DFT results

- chalcopyrite-type ZnSnSb₂(211): r2SCAN meta-GGA specific surface energy 0.54 J m⁻²
- RhAuBi₄ (C2/m): Meep, on r²SCAN+rVV10 248 nm extinction ratio as a wire-grid polarizer 22.1 dB, pass-axis transmittance of the wire grid at 248 nm 50 %
- Tm2Ta3Ge4 (P21/c): r²SCAN, for the best-conducting or the mean polarisation (remark: above a zero of ε1 at 0.64 eV that is too damped to count) lowest plasmon energy (best-conducting or mean polarization) 18.49 eV
- NaTl (Fd3̄m): r2SCAN meta-GGA atomic volume 26.2 Å^3/atom [experiment: volume = 25.97 Å³/atom (diffraction)]